Calculated properties

At the DFT (r2SCAN) level, Ca2Y2AgAuTe6 (space group Amm2, #38) shows a cell parameter a of 11.43 Å, a lattice parameter b of 4.303 Å, a c lattice constant of 14.49 Å, a density of 6.195 g cm⁻³, an avg. NN distance r_NN of 2.905 Å and a shortest Te nearest-neighbour distance of 2.741 Å.
At the DFT (r2SCAN) level, AgAu2TeSe3I (space group Cm, #8) (+3% uniaxial strain along [001]) shows a cell parameter a of 9.856 Å, a lattice parameter b of 8.372 Å, a c lattice constant of 5.800 Å, a density of 6.984 g cm⁻³, an avg. NN distance r_NN of 2.554 Å and a shortest Au nearest-neighbour distance of 2.461 Å.
At the r²SCAN+D3(BJ) level, SiTe (space group Cmc21, #36) shows a cell parameter a of 3.833 Å, a lattice parameter b of 14.73 Å, a c lattice constant of 4.061 Å, a density of 4.511 g cm⁻³ and an avg. NN distance r_NN of 2.450 Å.
At the DFT (r2SCAN) level, VNbMoP3 (space group R3) (+1.6% biaxial strain in the (0001) plane) shows a cell parameter a of 5.708 Å, a c lattice constant of 9.511 Å, a density of 6.176 g cm⁻³, an avg. NN distance r_NN of 2.455 Å, a shortest Nb nearest-neighbour distance of 2.482 Å and a distance from niobium to the furthest atom in its first coordination sphere of 2.505 Å.
According to DFT (r2SCAN), YGaN2 (space group I-42d, #122) has a cell parameter a of 5.459 Å, a c lattice constant of 7.138 Å, a density of 5.828 g cm⁻³ and an avg. NN distance r_NN of 2.052 Å.
According to DFT (r2SCAN), rock-salt ZrN (space group Fm-3m) (-1.5% uniaxial strain along [111]) has a cell parameter a of 4.577 Å, a density of 7.293 g cm⁻³, an avg. NN distance r_NN of 2.288 Å, a shortest Zr nearest-neighbour distance of 2.288 Å, a distance from zirconium to the furthest atom in its first coordination sphere of 2.288 Å and a ⟨ε_⊥⟩ of 0.436 %. As measured, unstrained ZrN (Fm-3m) has a density of 7.32 g/cm³ (theoretical density). As measured, unstrained ZrN (cubic, Fm-3m) has a = 4.576 Å (combustion-synthesized powder).
According to hybrid DFT (HSE06), Cu2CdGeS2Te2 (space group C2, #5) has a cell parameter a of 12.54 Å, a lattice parameter b of 5.853 Å, a c lattice constant of 5.861 Å, a density of 5.423 g cm⁻³, an avg. NN distance r_NN of 2.403 Å and a β angle of the conventional unit cell of 116.0 °.
According to DFT (r2SCAN), CaTa2O6 (space group C2/m, #12) has a cell parameter a of 9.977 Å, a lattice parameter b of 3.817 Å, a c lattice constant of 7.241 Å, a density of 6.679 g cm⁻³, an avg. NN distance r_NN of 1.923 Å and a β angle of the conventional unit cell of 116.1 °.
At the DFT (r2SCAN) level, MgScNO (space group P4/mmm, #123) (at 7.5 GPa) shows a cell parameter a of 3.077 Å, a c lattice constant of 4.318 Å, a density of 4.032 g cm⁻³, an avg. NN distance r_NN of 2.159 Å, a shortest Mg nearest-neighbour distance of 2.159 Å and a distance from magnesium to the furthest atom in its first coordination sphere of 2.176 Å.
According to DFT (r2SCAN), AgSO4 (space group P-1, #2) (+1.5% biaxial strain in the (010) plane) has a cell parameter a of 4.784 Å, a lattice parameter b of 4.741 Å, a c lattice constant of 8.335 Å, a density of 4.055 g cm⁻³, an avg. NN distance r_NN of 1.593 Å and a shortest S nearest-neighbour distance of 1.471 Å.
According to DFT-PBEsol, B2 YZn (at 1 GPa) has a cell parameter a of 3.502 Å, a density of 5.964 g cm⁻³, an avg. NN distance r_NN of 3.033 Å, a shortest Zn nearest-neighbour distance of 3.033 Å, a distance from zinc to the furthest atom in its first coordination sphere of 3.033 Å and a volume strain ε_V of -1.482 %. Experiment gives YZn (Pm-3m) at ambient pressure a = 3.578 Å (diffraction).
At the DFT-PBEsol level, Ga2AlP2As (space group P-3m1, #164) (at 4.5 GPa) shows a cell parameter a of 3.548 Å, a c lattice constant of 8.986 Å, a density of 5.141 g cm⁻³, an avg. NN distance r_NN of 2.512 Å, a shortest Ga nearest-neighbour distance of 2.485 Å and a distance from gallium to the furthest atom in its first coordination sphere of 2.632 Å.